DFT results

With PBEsol, we obtain for wurtzite carborundum (uniaxial [11-20] strain of -0.5%) (remark: without LO-TO splitting) a highest-frequency Γ mode without LO–TO splitting of 828 cm^-1. Measurements on unstrained SiC (3-layer polytype, F-43m) find a highest zone-centre phonon of 795 cm⁻¹ (Raman).

With PET-MAD-S 1.6 (machine-learned potential), we obtain for ZnGeN2 (space group R3m) (on the lattice of ZnSiN2) a C44 of 75.92 GPa.

With WC, we obtain for AuZn3 (space group R-3m) a density of states within about 0.2 eV of the Fermi energy of 0.277 states/eV per atom and an average Fermi velocity of 10.15 10⁵ m/s.

Calculations on cubic caesium tin chloride (space group Pm-3m) with PBEsol yield an atomic volume of 33.7 A^3/atom. In the lab, it shows a volume of 33.35 Å³/atom (diffraction).

Calculations on β-NaFeO2-type magnesium silicon nitride (uniaxial [100] strain of -1%) with PET-OMat-S (machine-learned potential) yield an atomic volume of 10.8 A^3/atom.

With PBE0, we obtain for InN (indium mononitride) (space group F-43m) a theoretical direct band gap of 1.006 eV. Experiment gives it a band gap of 0.61 eV (zincblende, direct).

Calculations on CdI2-type nickel ditelluride (ε_biax = +1.5% in the (10-10) plane) with LDA yield an atomic volume of 21.5 A^3/atom. Measurements on unstrained NiTe2 (P-3m1) find a volume of 22.94 Å³/atom (diffraction).

With rev-vdW-DF2, we obtain for Ga2NAs (space group P3m1) (2 GPa) an atomic volume of 15.7 A^3/atom.

Calculations on Y3Ir2Ga2Sb2 (space group C2/m) (uniaxial [001] strain of +1.5%) with PBEsol yield a unit-cell parameter a of 10.62 Å, a b-axis lattice constant of 4.450 Å, a c-axis lattice parameter of 9.044 Å, a ρ of 9.312 g/cc, a mean distance to the closest neighbouring atom of 2.690 Å and a smallest first-neighbour distance of gallium of 2.524 Å.

Calculations on Sr2FeTaO6 (space group P4/mmm) with PBEsol yield a unit-cell parameter a of 3.923 Å, a c-axis lattice parameter of 8.007 Å, a ρ of 6.844 g/cc, a mean distance to the closest neighbouring atom of 2.094 Å, a smallest first-neighbour distance of tantalum of 1.960 Å and a longest center-to-vertex distance in the Ta coordination polyhedron of 1.962 Å.

With PBEsol, we obtain for Mg2ZnO3 (space group I4/mmm) (ε_biax = -0.75% in the (001) plane) an atomic volume of 9.4 A^3/atom.

With PBE, we obtain for Pd2AuAg (space group C2/m) a transverse sound velocity vt of the polycrystalline aggregate of 1.876 km s⁻¹ and a Debye temperature from elastic constants of 246.8 K.

Calculations on Pb2ZrTiO6 (lead zirconate titanate 50/50) (space group P4/mmm) with r2SCAN (remark: doubtful: it includes the strain energy of another functional's geometry) yield a formation energy from the elements of -2.62 eV atom⁻¹.

With HSEsol, we obtain for an ultrathin sheet of ordered FeSe0.5Te0.5 a maximum site-projected spin moment of 3.025 Bohr magnetons.

With HSE06, we obtain for SiZr2TiO8 (space group Pmm2) a theoretical direct band gap of 3.868 eV.

With PBE, we obtain for Ru (elemental ruthenium) (space group Fm-3m) a density of states within about 0.2 eV of the Fermi energy of 1.050 states/eV per atom, an average Fermi velocity of 6.962 10⁵ m/s, an arithmetic mean of the Voigt and Reuss shear moduli of 191.4 GPa, an E_Hill of 478.6 GPa, a C11 of 488.2 GPa and a C12 of 235.0 GPa. Experimentally, Ru (P63/mmc) has a Young's modulus of 412 GPa (approximate). Experimentally, Ru (hcp, P63/mmc) has a shear modulus of 173 GPa.

With PBE, we obtain for marcasite-type ruthenium ditelluride (under uniaxial strain of +3.6% in the [100] direction, other dimensions fixed) a mean distance to the closest neighbouring atom of 2.685 Å, a smallest first-neighbour distance of tellurium of 2.685 Å and a longest center-to-vertex distance in the Te coordination polyhedron of 3.001 Å.

Calculations on ordered AlSb0.75P0.25 (space group P-43m) (uniaxial [111] strain of +3%) with PBEsol (remark: without LO-TO splitting) yield a highest-frequency Γ mode without LO–TO splitting of 358 cm^-1.

With r2SCAN, we obtain for In4SiO8 (space group C2/m) a theoretical direct band gap of 1.926 eV.

Calculations on ordered W0.5Mo0.5Se2 (space group P-6m2) (ε_biax = -0.8% in the (0001) plane) with PBE+D3(BJ) yield a unit-cell parameter a of 3.253 Å, a c-axis lattice parameter of 12.80 Å, a ρ of 8.431 g/cc, a mean distance to the closest neighbouring atom of 2.527 Å, a smallest first-neighbour distance of tungsten of 2.531 Å and a longest center-to-vertex distance in the W coordination polyhedron of 2.531 Å.

With MACE-MPA-0 (machine-learned potential), we obtain for Cd4GeSiO8 (space group I-4) a B0 of 85 GPa.

With PBE, we obtain for Cd2SnGeO6 (space group R3) a unit-cell parameter a of 5.388 Å, a c-axis lattice parameter of 15.19 Å, a ρ of 6.681 g/cc, a mean distance to the closest neighbouring atom of 2.021 Å, a smallest first-neighbour distance of tin of 2.075 Å and a longest center-to-vertex distance in the Sn coordination polyhedron of 2.129 Å.

With PBE, we obtain for TiSiC2 (space group P63mc) (uniaxial [0001] strain of +1.5%) an atomic volume of 11.9 A^3/atom.

With PBE, we obtain for PbSi6C5Ge2 (space group R3m) a density of states within about 0.4 eV of the Fermi energy of 0.142 states/eV per atom.